First-principles data

Calculations on InGa3Sb4 [P3m1] with PBE yield a formation energy of -0.1 eV per atom.

Calculations on LuRu3Si2 [P6/mmm] with PET-MAD-S 1.6 (machine-learned potential) yield a formation energy of -0.7 eV per atom.

Calculations on KTaO<sub>3</sub> [Pm-3m] with MACE-MPA-0 (machine-learned potential) yield a formation energy of -2.8 eV per atom. When it is measured, the formation enthalpy is -1408 kJ/mol (perovskite, powder, calorimetry).

Calculations on HfPtSi [F-43m] with LAK yield a formation energy of -1.1 eV per atom.

Calculations on Zn<sub>3</sub>SSe<sub>2</sub> [I-4m2] with PBE yield a formation energy of -0.8 eV per atom.

With LDA, we obtain for W<sub>2</sub>MoReS<sub>8</sub> [P-6m2] (remark: doubtful: it includes the strain energy of another functional's geometry) a formation energy of -1.1 eV per atom.

Calculations on Z phase (NbCrN) with RPBE (remark: doubtful: it includes the strain energy of another functional's geometry) yield a formation energy of -0.7 eV per atom.

With WC, we obtain for CaMgV<sub>2</sub>P<sub>4</sub> [P4/mmm] (remark: doubtful: it includes the strain energy of another functional's geometry) a formation energy of -0.4 eV per atom.

Calculations on ScTaO4 [Pnc2] with r2SCAN yield a formation energy of -3.5 eV per atom.

With r2SCAN+rVV10, we obtain for GaNbS2Se2 [Pm] (remark: doubtful: it includes the strain energy of another functional's geometry) a formation energy of -0.8 eV per atom.

With PBE, we obtain for Hf<sub>3</sub>W<sub>3</sub>Ga<sub>2</sub> [R32] a formation energy of 0.0 eV per atom.

Calculations on In2AlAs2Sb [Imm2] with optB88-vdW yield a formation energy of -0.2 eV per atom.

Calculations on MgP2TiS6 [C2] with PBE+D3(BJ) (remark: not the ground state) yield a formation energy of -0.8 eV per atom.

With PBE, we obtain for Cr₂AlNbSe₆ [R3] (remark: doubtful: it includes the strain energy of another functional's geometry) a formation energy of -0.6 eV per atom.

Calculations on AgPS<sub>3</sub> [C2/m] with rev-vdW-DF2 (remark: doubtful: it includes the strain energy of another functional's geometry) yield a formation energy of -0.2 eV per atom.

Calculations on Fe<sub>3</sub>Sn [Fm-3m] with r2SCAN+rVV10 (remark: doubtful: it includes the strain energy of another functional's geometry) yield a formation energy of 0.1 eV per atom.

Calculations on La<sub>2</sub>ScAlO<sub>6</sub> [P4/mmm] with PBE yield a formation energy of -3.3 eV per atom.

With MACE-MPA-0 (machine-learned potential), we obtain for Cu<sub>2</sub>MgSiS<sub>4</sub> [P-3m1] a formation energy of -0.4 eV per atom.

With r2SCAN, we obtain for Ca<sub>2</sub>Ge [P6<sub>3</sub>/mmc] (remark: doubtful: it includes the strain energy of another functional's geometry) a formation energy of -0.7 eV per atom.

Calculations on ordered CdS<sub>0.4</sub>Se<sub>0.6</sub> [I-4m2] with r2SCAN (remark: doubtful: it includes the strain energy of another functional's geometry) yield a formation energy of -0.8 eV per atom.

Calculations on Cd4SSe2Te [Pm] with PET-OMat-S+D3(BJ) (machine-learned potential) yield a formation energy of -0.5 eV per atom.

Calculations on orthorhombic LaYO<sub>3</sub> (relaxed from Pnma) with r2SCAN yield a formation energy of -3.8 eV per atom.

With LDA, we obtain for ordered Rb<sub>2</sub>Zn<sub>0.5</sub>Hg<sub>0.5</sub>Cl<sub>4</sub> [Pm] (remark: doubtful: it includes the strain energy of another functional's geometry) a formation energy of -1.7 eV per atom.

Calculations on ordered In<sub>0.5</sub>Ga<sub>0.5</sub>Bi [P4/mmm] with SevenNet-0 (machine-learned potential) yield a formation energy of 0.1 eV per atom.

With PBE, we obtain for TaNiSi [F-43m] a formation energy of -0.3 eV per atom.

Calculations on LiMg<sub>2</sub>Zn [Fm-3m] with PBE yield a formation energy of -0.1 eV per atom.

With r2SCAN, we obtain for Hf<sub>2</sub>Ti<sub>2</sub>CN<sub>3</sub> [R-3m] a formation energy of -1.8 eV per atom.

Calculations on B<sub>2</sub>Al<sub>5</sub>P<sub>2</sub>As<sub>5</sub> [R3m] with LAK (remark: doubtful: it includes the strain energy of another functional's geometry) yield a formation energy of -0.3 eV per atom.

Calculations on rock-salt SnS with r2SCAN (remark: doubtful: it includes the strain energy of another functional's geometry) yield a formation energy of -0.4 eV per atom. In the lab, SnS (Pnma) shows a formation enthalpy of -100 kJ/mol (298 K).

Calculations on ZnReS<sub>4</sub> [P2/m] with r2SCAN (remark: doubtful: it includes the strain energy of another functional's geometry) yield a formation energy of -0.3 eV per atom.

With PBE, we obtain for LiAuB2C2 [P-3m1] (remark: doubtful: it includes the strain energy of another functional's geometry) a formation energy of 0.0 eV per atom.

Calculations on VNbSi<sub>2</sub> [Pmmm] with PBE (remark: doubtful: it includes the strain energy of another functional's geometry) yield a formation energy of -0.3 eV per atom.